First-principles data

compound, symmetry, case, functional, remark, volume per atom [A^3/atom], experimental value
USiS, P4/nmm, (001) in-plane biaxial strain of +2.4%, TM, -, 18.9, unstrained USiS (P4/nmm): volume = 19.59 Å³/atom (diffraction)
Sc2SbS, Pmmn, -, PBEsol, -, 21.0, -
Pb2FeTaO6 (lead iron tantalate), P4/mmm, -, SevenNet-l3i5 (machine-learned potential), not the ground state, 13.2, -
Hg7S5SeTe, R3m, -, PET-OMat-S (machine-learned potential), -, 28.8, -
Sc2In, I4/mmm, -, PBEsol, -, 22.4, -
Pt2Si3, P-3m1, -, SevenNet-0 (machine-learned potential), -, 16.0, -
TiTa, Pmmn, -, HSE06, -, 17.7, -
Al2Ga2SSe5, P-3m1, -, r2SCAN+D3(BJ), -, 21.3, -
AuCl3 (gold trichloride), P21/c, (001) in-plane biaxial strain of -0.5%, HSE06+D3, -, 28.4, unstrained AuCl3 (P21/c): volume = 26.81 Å³/atom (diffraction)
AgF2, Cmce, -, r2SCAN+D3(BJ), -, 13.8, AgF2 (Pbca): volume = 13.80 Å³/atom (diffraction)
GeSi5C2, Pm, -, PBEsol, -, 14.7, -
TiCoSi, Pnma, at 8 GPa, r²SCAN, -, 12.3, -
La2Hf2SiO9, C2/m, -, PBEsol, -, 13.4, -
1T-HfS2, P-3m1, +1% uniaxial strain along [0001], r2SCAN+D3(BJ), -, 22.4, -
Ge4SiC3, Pmm2, external pressure of 8 GPa, rev-vdW-DF2, -, 14.5, -
Hf3Zr2TiAg6, Cmm2, -, r²SCAN, -, 19.2, -
BSb, P42/mnm, -, PBEsol, -, 18.8, -
Ti3VC2P2, P-3m1, -, MACE-MPA-0 (machine-learned potential), -, 12.1, -
AgC4As3, Ima2, -, rev-vdW-DF2, -, 17.7, -
Cu7Sn3, C2/m, +3% uniaxial strain along [001], PBEsol, -, 14.6, -
HfV5, Cmmm, -, HSE06, -, 14.7, -
La2AsTe, Cmme, -, r²SCAN, -, 32.0, -
MgCrMoO6, Cm, -, PBEsol, -, 13.3, -
MoW2Al6, C222, -, EAM (force field), -, 16.5, -
HfS2O6, P-3m1, -, SevenNet-l3i5+D3(BJ) (machine-learned potential), -, 15.4, -
MgAg3, Pmmn, -, PBEsol, -, 16.9, MgAg3 (Pm-3m): volume = 17.34 Å³/atom (diffraction)
WAl4, I4/m, -, r²SCAN, -, 15.1, -
infinite-layer GdNiO2, -, external pressure of 4 GPa, r²SCAN, -, 11.6, -
Y2C electride, R-3m, -1.5% biaxial strain in the (10-10) plane, PBEsol, -, 21.8, unstrained Y2C (R-3m): volume = 22.71 Å³/atom (diffraction)
Ba2Mg4InSn3, P-4m2, -, PET-OMat-S (machine-learned potential), -, 29.8, -
Ba2ScBiO6, P4/mmm, "P4/mmm chemical order, 33% hetero-pairs", r²SCAN, -, 15.0, -
MgZnO2, Pmn21, -, LDA, -, 11.6, -